Calculated properties

LaInO3 (Pm-3m) was studied in PBEsol+D3, where its average volume per atom equals 13.8 Å^3/atom. Measurements on LaInO3 (Pnma) find a volume of 13.97 Å³/atom (295 K, diffraction).

Within BEEF-vdW, OsAc2NaSe6 (Fm-3m) is found to have an average volume per atom of 26.3 Å^3/atom.

Within PET-OMat-S (machine-learned potential), TaNbAu6Zn4 (P4/mmm) (at 10 GPa) is found to have an average volume per atom of 15.6 Å^3/atom.

Within EAM (force field), Al2CoFe (I4/mmm) is found to have an average volume per atom of 13.2 Å^3/atom.

Sc2Ti2BiSb (I4mm) was studied in SevenNet-0 (machine-learned potential), where its average volume per atom equals 21.9 Å^3/atom.

Rb2LiAuH6 (I4/mmm) was studied in PET-MAD-S 1.6 (machine-learned potential), where its average volume per atom equals 15.8 Å^3/atom.

Ru2CaBa3S9 (P-3m1) was studied in MACE-MPA-0 (machine-learned potential), where its average volume per atom equals 24.4 Å^3/atom.

ordered Cd0.75Zn0.25Se (P-43m) was studied in MS-PBEl, where its average volume per atom equals 27.9 Å^3/atom.

PbTaY (P4/nmm) was studied in r²SCAN+rVV10, where its average volume per atom equals 24.1 Å^3/atom.

Within r²SCAN+D3(BJ), C16H6N4O4 (P21) (P = 3 GPa) is found to have an average volume per atom of 9.3 Å^3/atom. Experimentally, C16H6N4O4 (P21) at ambient pressure has a volume of 10.83 Å³/atom (100 K, diffraction).

Within SevenNet-l3i5 (machine-learned potential), Rb3CrS4 (I-43m) is found to have an average volume per atom of 31.7 Å^3/atom.

PtV5C2 (Immm) was studied in GFN1-xTB (tight binding) (remark: doubtful: it relaxed to a cell whose proportions differ from the given one's by over 8%), where its average volume per atom equals 11.4 Å^3/atom.

InB4P5 (R3m) was studied in PET-MAD-S 1.6 (machine-learned potential), where its average volume per atom equals 14.4 Å^3/atom.

Within r²SCAN, AlNi4Hf2Mg (P-3m1) (-0.5% isotropic strain within the (10-10) plane) is found to have an average volume per atom of 14.5 Å^3/atom.

BeMgSi2P4 (I-4) was studied in r²SCAN, where its average volume per atom equals 18.7 Å^3/atom.

VNb5Sn2 (P-4m2) (+0.8% biaxial strain in the (100) plane) was studied in PBEsol, where its average volume per atom equals 17.8 Å^3/atom.